Computed values

Calculations on cubic perovskite MnO<sub>3</sub>Sr (P = 4.5 GPa) with LDA yield a volume of 10 Å³ per atom. In the lab, MnO3Sr (P63/mmc) at ambient pressure shows a volume of 11.64 Å³/atom (diffraction).